Computed values

α-Sn, Na on a lattice site, 1 in 32 / TM (remark: doubtful: it includes the strain energy of another functional's geometry) / energy of substitution: 1.46 eV
HfSnPtSe6, sheet / r2SCAN+D3(BJ)-ATM / ionization potential: 6.04 eV
CoSnF6 (10-10) surface (R-3), 6.0 Å film / DFT (PBEsol) / electron affinity: 6.53 eV
Co3NiGe8 (C2), neutral Ge-site vacancy (site 2 of 4), 36-atom cell / HSEsol / near-Fermi-level density of states (DOS, window half-width ≈ 0.4 eV): 0.291 states/eV per atom
RuCo8S8 (I4/mmm), Cl substituting for S (4-fold site), 1 in 16 / r2SCAN meta-GGA / energy of substitution: 1.12 eV
Co (Fm-3m) / MEAM (force field) / cell volume per atom: 11.1 Å3/atom [observed: volume = 11.17 Å³/atom (diffraction)]
Ga8PAs4Sb3 (Cm), neutral Ga-site vacancy (site 5 of 8), 32-atom cell / DFT-LDA (remark: doubtful) / net spin magnetization integrated over the cell: 0.009 μ_B / highest spin magnetic moment among all atomic sites: 0.001 μ_B
MgRuSi4 (Fmmm), neutral Si self-interstitial, 24-atom cell / DFT-LDA (remark: doubtful: the cell, or its vacuum, may be too small for this result) / near-Fermi-level density of states (DOS, window half-width ≈ 0.4 eV): 0.257 states/eV per atom
Cu5ZnO8 (I-4m2), Cd dopant on a Cu site (4-fold site), 1 in 10 / r2SCAN meta-GGA (remark: doubtful: the cells may be in different spin or electronic states, so their differences needn't come from the stated change) / near-Fermi-level density of states (DOS, window half-width ≈ 0.4 eV): 0.396 states/eV per atom / spin polarization near E_F: 24.05 % / net spin magnetization integrated over the cell: 16.56 μ_B
SnGe2Si5 (P3m1) / HSEsol / near-Fermi-level density of states (DOS, window half-width ≈ 0.4 eV): 0.073 states/eV per atom
Tl2ReCl6 (111) surface (Fm-3m), 5.6 Å film / HISS (remark: not the ground state) / electron affinity: 3.89 eV
Hf3ZrSe4H8 (R3m) / DFT (PBEsol) / compression modulus: 113 GPa
ScTi2VO6 (R3), neutral Sc-site vacancy, 40-atom cell / HSE03 / net spin magnetization integrated over the cell: 13 μ_B / highest spin magnetic moment among all atomic sites: 2.478 μ_B
Ru2Ni3Al3Si2 (Amm2) / MACE-MPA-0 (machine-learned potential) / θ_D from the mean sound velocity: 498.6 K
KPbBi (10-10) surface (P63mc), 12.0 Å film / r2SCAN meta-GGA / mean nearest-neighbour distance: 3.223 Å / distance between the top and bottom atomic planes of the slab: 11.39 Å / shortest interatomic distance d_min: 2.994 Å
low cristobalite (SiO2) / HISS / calculated max. energy gap near E_F: 8.558 eV / calculated electronic gap between occupied and empty levels: 8.558 eV [observed: SiO2 (hexagonal, P3121): band gap = 8.9 eV (direct)]
RbScHgBr6 (P312) / r2SCAN+D3(BJ) / cell volume per atom: 35.5 Å3/atom
BaFeRhAs2 (100) surface (I-4m2), 7.9 Å film / HSE06 hybrid DFT / calculated E_gap: 0.00 eV
Ti7VC4 (R3m), neutral Ti-site vacancy (site 1 of 3), 24-atom cell / HSE06 hybrid DFT / near-Fermi-level density of states (DOS, window half-width ≈ 0.4 eV): 0.396 states/eV per atom
ScHfN2 (R-3m) / PET-OMat-S (machine-learned potential) / cell volume per atom: 11.6 Å3/atom
Mn8V3FeAl4 (Pm-3m) / DFT (PBEsol) (remark: doubtful) / enthalpy of formation: -0.26 eV atom⁻¹
VCr2 (001) surface (I4/mmm), 12.9 Å film / r2SCAN meta-GGA (remark: doubtful) / net magnetization: 0.48 Bohr magnetons per atom
Fe6CoPd (R-3m), Mn substituting for Fe (next to 1 Co, 10 Fe and 3 Pd), 1 in 24 / r2SCAN meta-GGA / near-Fermi-level density of states (DOS, window half-width ≈ 0.4 eV): 0.496 states/eV per atom / spin polarization near E_F: -46.68 % / net spin magnetization integrated over the cell: 76.61 μ_B / highest spin magnetic moment among all atomic sites: 3.647 μ_B
HfSnO4 (Cmmm), neutral O self-interstitial, 48-atom cell, from the pure elements / r2SCAN meta-GGA / E_form: 1.86 eV
Ti3CrCN3 (R3m) / WC (remark: doubtful: it includes the strain energy of another functional's geometry) / enthalpy of formation: -1.54 eV atom⁻¹
Cd5HgS2Se4 (P3), Ag dopant on a Cd site (next to 1 S and 3 Se), 1 in 15 / r2SCAN meta-GGA / a: 7.382 Å / lattice parameter c: 7.020 Å / mean dopant-site bond length (CN = 4): 2.589 Å / change in average atomic volume: -0.575 %
BaRhIrSn2 (100) surface (I-4m2), 6.7 Å film / DFT-LDA (remark: doubtful: it includes the strain energy of another functional's geometry) / γ_surf: 1.20 J m⁻²
monoclinic CoGeO3 (001) surface, 4.9 Å film / GAM / electron affinity: 4.96 eV
Cr3CN (Cmcm), (110) surface, 10.5 Å film / DFT-LDA (remark: doubtful: it includes the strain energy of another functional's geometry) / γ_surf: 3.17 J m⁻²
Sr2Ni6Sn (C2/m) / BLYP / calculated E_gap: 0.00 eV
HfSe4 (P4/mcc) / r2SCAN meta-GGA / compression modulus: 44 GPa
PdAlPb (F-43m) / r2SCAN meta-GGA / near-Fermi-level density of states (DOS, window half-width ≈ 0.4 eV): 0.321 states/eV per atom